Calculated properties

We ran LDA (VWN)+U on a two-dimensional (2D) nanosheet of CdCl2-type CoCl2 (thickness 1 layer) and found that its magnetic moment is 1.0 μ_B/atom.

We ran PBE on VTiO4 (100) (Cmmm) (9.7-Å-thick slab) and found that its magnetic moment is 0.2 μ_B/atom.

When NaMnFeAs2 (Cmme) is calculated with r2SCAN, the magnetic moment is 0.8 μ_B/atom.

We ran HSE06 on SnVS4 (P2/m) and found that its magnetic moment is 0.2 μ_B/atom.

When a (001) slab of CrO2 (thickness of about 7 Å, with substitution of the outermost O by Se) is calculated with r2SCAN, the magnetic moment is 0.8 μ_B/atom.

When the (11-20) surface of CoPd (R-3m) (4.0 Å film) is calculated with LDA, the magnetic moment is 1.1 μ_B/atom.

We ran r2SCAN on HfZrTi2VN5 (Imm2) and found that its magnetic moment is 0.2 μ_B/atom.

When YCeNa2Se4 (010) (C2/m) (4.2-Å-thick slab) is calculated with r2SCAN, the magnetic moment is 0.1 μ_B/atom.

We ran r2SCAN on β-MnB and found that its magnetic moment is 1.0 μ_B/atom. In the lab, it shows a saturation moment per atom of 0.9153 μB (polycrystal, 96.2% dense, 5 K, SQUID magnetometry).

We ran PBE on Ni2Fe (I4/mmm) and found that its magnetic moment is 1.3 μ_B/atom. In experiments on Ni2Fe (alloy, Fm-3m), the saturation moment per atom is 1.444 μB (2 K, SQUID).

We ran vdW-DF-cx on the (100) surface of O'3-NaNiO2 (C2/m) (7.5 Å film) and found that its magnetic moment is 0.2 μ_B/atom.

When PbFeRu2 (110) (Fm-3m) (4.4-Å-thick slab) is calculated with PBE, the magnetic moment is 0.7 μ_B/atom.

When Ni2Co3Ir (P-3m1) is calculated with vdW-DF-C09, the magnetic moment is 1.0 μ_B/atom.

When B2 RhFe (110) (Pm-3m) (10.5-Å-thick slab) is calculated with PBEsol, the magnetic moment is 2.1 μ_B/atom.

We ran PBEsol on Al6NiCoRu4 (010) (Cmmm) (12.4-Å-thick slab) and found that its magnetic moment is 0.0 μ_B/atom.

We ran r2SCAN on Co2C (100) (Pnnm) (6.5-Å-thick slab) and found that its magnetic moment is 0.5 μ_B/atom.